Calculations on Cd₃Zn₃S₄Se₂ (#156) with TASK yield an electron effective mass of 0.20 m_e.
With MACE-MPA-0+D3(BJ) (machine-learned potential), we obtain for Cs₄ZnAs₂ (#166) a heat of formation of -0.40 eV atom⁻¹.
With WC, we obtain for RbKNaBi (#216) a calculated energy band gap of 0.15 eV.
With DFT-r2SCAN, we obtain for CaAl₂C₂ (#164) (at 2 GPa) (remark: without LO-TO splitting) a top zone-centre optical mode of 610 1/cm.
Calculations on PNO (#9) (+3% biaxial strain in the (001) plane, other dimensions held) with HSE06+BSE yield a lowest direct exciton binding energy of 1.485 eV, an excitation energy of the lowest-lying bright excitonic state of 5.717 eV and a refractive index at 589 nm including excitonic effects of 1.854.
Calculations on Sc₂ZnAl (#123) (+3% biaxial strain in the (110) plane) with DFT-PBEsol (remark: without LO-TO splitting) yield a top zone-centre optical mode of 266 1/cm.
Calculations on SrLaAg₂Si₂ (#164) with DFT-PBEsol yield a lowest optical-branch frequency at the BZ center (negative for an imaginary mode) of 82.53 1/cm.
Calculations on TiHf3 (P4/mmm) with DFT-r2SCAN yield a density of states within about 0.2 eV of the Fermi energy of 1.722 states/eV per atom, a mean carrier speed at the Fermi energy of 2.973 10⁵ m/s, a direction-averaged Drude plasma frequency of 5.534 eV, an ωp (basal plane) of 5.029 eV, a bare c-axis plasma frequency ωp,c of 6.426 eV and an orientationally averaged ρλ figure of merit of 6.510 10⁻¹⁶ Ω m².
Calculations on CrFeCoGa (F-43m) (on the lattice of CrFeCoSi) with optB86b-vdW (remark: doubtful) yield a magnetic moment of 0.49 μ_B/atom. In experiments on unstrained CrFeCoGa (cubic quaternary Heusler, LiMgPdSn type, F-43m), the saturation moment per atom is 0.5175 μB (8 K, magnetisation isotherm).
Calculations on LuRuIn₅ (#123) with DFT-r2SCAN yield a V/N of 22.4 Å3/atom.
With SevenNet-l3i5+D3(BJ) (machine-learned potential), we obtain for CdSbO₂F (#11) (remark: without LO-TO splitting) a top zone-centre optical mode of 637 1/cm.
With DFT-HSE06, we obtain for SrPdGa (#187) a calculated energy band gap of 0.00 eV.